Task: estimate the GGA-PBEsol result for AuIn₃P₄ (Pmmm).
Answer: cell volume per atom 20 Å3/atom

Task: estimate the GGA-PBE result for CSi₅ (P3m1).
Answer: cell volume per atom 17 Å3/atom

Task: estimate the RPBE result for AlCo (P4/nmm).
Answer: cell volume per atom 13 Å3/atom

Q: What does DFT-LDA give for Na2Pt (P63/mmc) (+1% biaxial strain in the (10-10) plane)?
A: The cell volume per atom is 19 Å3/atom.

Task: estimate the PET-OMAD-S (machine-learned potential) result for SeTe₃Zn₄ (P3m1).
Answer: cell volume per atom 27 Å3/atom

Task: estimate the PET-OMAD-S (machine-learned potential) result for Ge₉Pb (Imm2) (-1.5% uniaxial strain along [100]).
Answer: cell volume per atom 24 Å3/atom

Task: estimate the RPBE result for 2H-CSi.
Answer: cell volume per atom 11 Å3/atom
As measured, it has a volume of 10.34 Å³/atom (diffraction).

Q: What does PBE+D3(BJ) give for Cl₂P₂PtZr (Pm) (-0.5% uniaxial strain along [100])?
A: The cell volume per atom is 21 Å3/atom.

Task: estimate the PET-OMat-S (machine-learned potential) result for TaVS5 (I4mm) (at 2 GPa).
Answer: cell volume per atom 31 Å3/atom

Task: estimate the PET-OMAD-S (machine-learned potential) result for MgZn7O8 (P3m1) (-1% biaxial strain in the (0001) plane).
Answer: cell volume per atom 12 Å3/atom

Q: What does GGA-PBEsol give for HfO₄Ta (R3̄m) (-0.5% uniaxial strain along [0001])?
A: The cell volume per atom is 10 Å3/atom.

Task: estimate the GGA-PBE result for C₅GeSi₂ (Cm).
Answer: cell volume per atom 10 Å3/atom

Task: estimate the GGA-PBE result for Hg₆S₃Se₂Te (P3m1).
Answer: cell volume per atom 30 Å3/atom

Task: estimate the GGA-PBEsol result for hexagonal Pd₂Si.
Answer: cell volume per atom 14 Å3/atom
In the lab, it shows a volume of 13.94 Å³/atom (diffraction).

Task: estimate the PET-OMAD-S (machine-learned potential) result for AlGa₃N₄ (P4̄3m) (+0.5% uniaxial strain along [111]).
Answer: cell volume per atom 11 Å3/atom

Q: What does MACE-MPA-0 (machine-learned potential) give for AlLa₂NiO₆ (P4/mmm)?
A: The cell volume per atom is 11 Å3/atom.

Task: estimate the PW91 result for CdTe (-2% biaxial strain in the (001) plane).
Answer: cell volume per atom 36 Å3/atom
When unstrained CdTe (F-43m) is measured, the volume is 34.01 Å³/atom (diffraction).

Task: estimate the MACE-MPA-0 (machine-learned potential) result for SmPtNiSi2 (I4mm).
Answer: cell volume per atom 17 Å3/atom

Task: estimate the r2SCAN meta-GGA result for NbN (P63mc).
Answer: cell volume per atom 13 Å3/atom
Experimentally, NbN (Fm-3m) has a volume of 10.57 Å³/atom (diffraction).

Task: estimate the rigid-ion Morse (force field) result for cubic AlNdO₃.
Answer: cell volume per atom 11 Å3/atom
Experiment gives AlNdO3 (R-3c) a volume of 10.69 Å³/atom (diffraction).

Q: What does GGA-PBEsol give for AsIn₃NP (Imm2)?
A: The cell volume per atom is 22 Å3/atom.

Q: What does PBE+D3(BJ) give for Ga₄SSe₃ (R3m) (-0.8% biaxial strain in the (0001) plane)?
A: The cell volume per atom is 23 Å3/atom.

Q: What does DFT-LDA give for AsIn₂P (P4̄m2)?
A: The cell volume per atom is 26 Å3/atom.

Q: What does PET-MAD-S 1.6 (machine-learned potential) give for C₅Ta₃Zr₂ (I4/mmm)?
A: The cell volume per atom is 12 Å3/atom.